We ran PBEsol on ilmenite-type ZnSiO₃ (under uniaxial strain of +3.6% in the [0001] direction) and found that its average volume per atom is 9 Å3/atom. Measurements on unstrained ZnSiO3 (C2/c) find a volume of 11.05 Å³/atom (diffraction).